Task: estimate the r²SCAN result for TaAcO$_4$ (space group I4$_1$/a).
Answer: magnetic moment 0.00 μB per atom

Task: estimate the r²SCAN result for the (112) surface of Dy3NpO8 (space group I4/mmm).
Answer: surface energy 0.80 J/m²

Q: What does r²SCAN give for TiVMoN3 (space group R3)?
A: The density is 7.01 g/cm³, the energy above competing phases is 11 meV/atom, the cohesive energy is 6.16 eV/atom and the states at Fermi level is 0.06 per eV per atom.

Task: estimate the r²SCAN result for LuPuO4 (space group R-3m).
Answer: mean linear thermal expansion at 300 K in the full quasi-harmonic approximation by r2SCAN 9.2 10⁻⁶/K and share of the positive part of the expansion at 300 K that modes with a negative Grüneisen parameter cancel, by r2SCAN 0.00 %

Task: estimate the r²SCAN result for V6CN (space group P-1).
Answer: volume 11.4 Å³ per atom

Q: What does HSE give for WYN$_3$ (space group Ia-3)?
A: The computed band gap is 2.16 eV.

Task: estimate the r²SCANh result for NbIrTi$_6$Sr$_{16}$O$_{32}$ (space group P-1).
Answer: computed band gap 1.91 eV

Task: estimate the r²SCAN result for Ti$_2$BaO$_5$ (space group Pnma).
Answer: magnetic moment 0.00 μB per atom

Q: What does r²SCAN give for a NiCo$_2$Nb$_2$TiSi$_3$(11-1) slab (space group P2$_1$/c) (NM calculation)?
A: The surface energy is 2.76 J/m².

Q: What does r²SCAN+rVV10 give for In$_2$AuAgS$_4$ (space group I-42m)?
A: The magnetic moment is 0.00 μB per atom.

Experiment gives Gd2Si2O7 (Pna21) a density of 5.46 g/cm³ (X-ray density).
Q: What does r²SCAN+rVV10 give for Gd2Si2O7 (space group Pnma)?
A: The density is 5.57 g/cm³, the energy above competing phases is 12 meV/atom and the cohesive energy is 6.96 eV/atom.

In experiments on ZrN (Fm-3m), the volume is 11.99 Å³/atom (diffraction).
Task: estimate the LDA result for ZrN (space group P63/mmc).
Answer: volume 11.6 Å³ per atom